DFT results

| formula | symmetry | system | theory | remark | result | experiment |
|---|---|---|---|---|---|---|
| tetragonal Ru$_{2}$Fe$_{2}$PdNi$_{3}$ | P4mm | point defect Ag$_{Ni}$ (site 2 of 3), 16.7% Ag | PBE | - | near-Fermi-level density of states (DOS, window half-width ≈ 0.4 eV) 1.248 states/eV per atom; spin polarization near the Fermi level -22.06 %; total magnetization of the cell 15.32 μB; maximum site-projected spin moment 2.887 μB | - |
| InGa2BP4 | P3m1 | Pb substituting for In, 1 in 4 | PBE | - | energy of substitution 1.5 eV | - |
| monoclinic Sb$_{4}$SSe$_{2}$Te$_{3}$ | Cm | - | HSEsol | doubtful: the step to a band edge, which was taken from another method's bands, may not hold here | computed direct band gap 0.305 eV | - |
| V2S2SeTe | P3m1 | neutral S vacancy (site 3 of 4), 36-atom cell, from the pure elements | PBE+D3(BJ) | - | energy of formation 1.9 eV | - |
| tetragonal YSc$_{4}$N$_{5}$ | I4/m | (0 0 1) face, 4.6 Å film | PBEsol | - | E$_{vac}$ − E$_{CBM}$ 2.7 eV | - |
| monoclinic Ta$_{4}$CN | P2$_{1}$/m | - | PBEsol | - | formation energy -0.8 eV/atom | - |
| monoclinic SnSi$_{5}$GeC$_{5}$ | Cm | - | PBEsol | - | theoretical density 4.277 g/cm3; average nearest-neighbor distance 1.947 Å; a-axis lattice constant 11.00 Å; length of lattice vector b 3.233 Å; lattice constant c 9.467 Å; β angle of the conventional unit cell 115.4 ° | - |
| trigonal ordered InSe$_{0.5}$S$_{0.5}$ | P$\bar{3}$m1 | - | PBEsol+D3 | doubtful: it includes the strain energy of another functional's geometry | formation energy -0.6 eV/atom | - |
| rh-In$_{2}$O$_{3}$ | - | (0001) face, 7.3 Å film | HSE06 | - | E$_{vac}$ − E$_{CBM}$ 4.7 eV | In2O3 (Ia-3): electron affinity = 4.5 eV |
| monoclinic Ta$_{6}$Mo | C2/m | (0 0 1) face, 14.5 Å film | r²SCAN | doubtful: it includes the strain energy of another functional's geometry | E$_{surf}$ 3.0 J m⁻² | - |
| monoclinic ordered Zr$_{0.8}$Ti$_{0.2}$C | C2/m | - | PBE | - | shortest interatomic distance 2.265 Å | - |
| cubic Mn | Fm$\bar{3}$m | - | PET-OMat-S (machine-learned potential) | - | average volume per atom 11 Å3/atom | Mn (I-43m): volume = 12.20 Å³/atom (diffraction) |
| Ti4NbN5 | C2/m | C substituting for N (next to 2 Nb and 4 Ti), 1 in 15 | PBEsol | - | energy of substitution 1.6 eV | - |
| Ba2CdAs2 | Cmc21 | - | PET-OMat-S+D3(BJ) (machine-learned potential) | - | average volume per atom 32 Å3/atom | volume = 32.18 Å³/atom (150 K, diffraction) |
| trigonal B$_{19}$GeAl$_{4}$Sb$_{24}$ | P3m1 | - | r²SCAN | - | near-Fermi-level density of states (DOS, window half-width ≈ 0.4 eV) 0.126 states/eV per atom | - |
| Tl3VSe4 | I-43m | I substituting for Se, 1 in 16 | PBEsol | - | total magnetization of the cell 0.999 μB; maximum site-projected spin moment 0.869 μB | - |
| tetragonal AlNi | P4/mmm | - | r²SCAN | doubtful: the cell and its end members may not have kept one structure | enthalpy of mixing ΔH$_{mix}$ with respect to pure Fm$\bar{3}$m nickel and Fm$\bar{3}$m aluminum -695.1 meV/atom | - |
| orthorhombic NbWSSe$_{3}$ | Pmm2 | point defect W$_{Nb}^{×}$ (next to 6 Se), 24-atom cell | rVV10 | - | near-Fermi-level density of states (DOS, window half-width ≈ 0.4 eV) 0.378 states/eV per atom | - |
| orthorhombic Pb$_{3}$S$_{2}$Se | Imm2 | - | PBE | - | m$_{e}$* 0.15 m0 | - |
| Ta3NbAs4O20 | Pm | - | SevenNet-0+D3(BJ) (machine-learned potential) | - | formation energy -2.0 eV/atom | - |
| beta-NaFeO2-type MgSiN$_{2}$ | - | point defect Li$_{Mg}$, 1 in 8 | PBE | - | a-axis lattice constant 5.312 Å; length of lattice vector b 6.497 Å; lattice constant c 5.015 Å; mean distance between the dopant and its 4 nearest neighbours 2.140 Å; atomic volume change ΔΩ/Ω$_{0}$ -0.144 % | - |
| TiRhCoAl | P4mm | (110) surface, 4.2 Å film | r²SCAN | doubtful: it includes the strain energy of another functional's geometry | E$_{surf}$ 1.9 J m⁻² | - |
| CaF2 | I4/mmm | neutral H interstitial, under +1.5% of biaxial strain in the (001) plane, 24-atom cell, Ca-rich | MACE-MPA-0+D3(BJ) (machine-learned potential) | - | energy of formation 2.2 eV | - |
| defect chalcopyrite CdAl$_{2}$Te$_{4}$ | I$\bar{4}$ | point defect Zn$_{Al}$ (site 2 of 2), 1 in 10 | PBE | - | energy of substitution 1.0 eV | - |